{"compound": "ordered Cd0.5Zn0.5PtF6", "space_group": "P-1, No. 2", "system": "biaxially strained by -3% in the (001) plane", "method": "PBE", "E_strained − E_unstrained [meV/atom]": 4.261, "mean in-plane stress σ∥ (positive = tensile) [GPa]": -1.506}
{"compound": "Sr2CaMoO6", "space_group": "Fm-3m", "method": "HSE06@PBE", "calculated min. direct gap [eV]": 3.991, "experiment": "Sr2CaMoO6 (P21/c): band gap = 2.7 eV (powder, diffuse reflectance)"}
{"compound": "MoTe4Br", "system": "two-dimensional structure, +2% in-plane uniaxial strain perpendicular to the shortest lattice vector", "method": "PBEsol", "remark": "without LO-TO splitting", "highest optical phonon frequency at Γ [cm^-1]": 287}
{"compound": "Sn2VS5Se", "space_group": "P3m1, No. 156", "system": "uniaxial [1-100] strain of -2.4%, laterally clamped", "method": "LDA", "density of electronic states g(E) within roughly 0.2 eV on either side of the Fermi level [states/eV per atom]": 0.220, "spin polarization near EF [%]": 87.22, "maximum atom-resolved spin moment [μ_B]": 1.126}
{"compound": "α-AlF3", "space_group": "R-3c, No. 167", "system": "+0.75% shear, axes [1-100] and [11-20]", "method": "PBEsol", "remark": "without LO-TO splitting", "highest optical phonon frequency at Γ [cm^-1]": 694}
{"compound": "CdZn4S4Se", "space_group": "R3m", "system": "+1.5% biaxial strain in the (0001) plane", "method": "PBEsol", "volume [Å^3/atom]": 21.3}
{"compound": "InGaSTe", "space_group": "Pm", "system": "+0.8% biaxial strain in the (001) plane", "method": "r²SCAN", "remark": "doubtful: the k-points may have missed a band edge, or a crossing of bands", "effective mass of electrons [m0]": 0.40}
{"compound": "SnGeSi14", "space_group": "P-4m2", "method": "PBE", "ΔEf [eV per atom]": 0.05}
{"compound": "MgGeN2", "space_group": "R3m, No. 160", "system": "external pressure of 5 GPa", "method": "HSE06", "calculated min. direct gap [eV]": 1.556, "experiment": "MgGeN2 (Pna21): band gap = 4.28 eV (film, optical transmittance)"}
{"compound": "MoSTe", "space_group": "R3m, No. 160", "method": "PBEsol", "calculated band gap [eV]": 0.44}
{"compound": "ordered W0.5Mo0.5Se2", "space_group": "P-6m2, No. 187", "system": "biaxially strained by -1.6% in the (0001) plane", "method": "GFN1-xTB (tight binding)", "effective mass of electrons [m0]": 0.67}
{"compound": "ordered AlP0.5Sb0.5", "space_group": "R3m, No. 160", "system": "biaxially strained by -2% in the (0001) plane", "method": "PET-OMat-S (machine-learned potential)", "E_strained − E_unstrained [meV/atom]": 7.707, "mean in-plane stress σ∥ (positive = tensile) [GPa]": -2.530}
{"compound": "Sr4As2O", "space_group": "I4/mmm, No. 139", "system": "ε_[110] = +1.5%, uniaxial", "method": "HSE06@PBE", "calculated min. direct gap [eV]": 2.002}
{"compound": "AlCuCo", "space_group": "Pm, No. 6", "system": "external pressure of 2.5 GPa", "method": "PBE", "calculated band gap [eV]": 0.00}
{"compound": "HfGeSi4N8", "space_group": "Pm, No. 6", "method": "PBEsol", "compression modulus [GPa]": 199}
{"compound": "NiRuSi2", "space_group": "P21, No. 4", "method": "PBEsol", "ΔEf [eV per atom]": -0.69}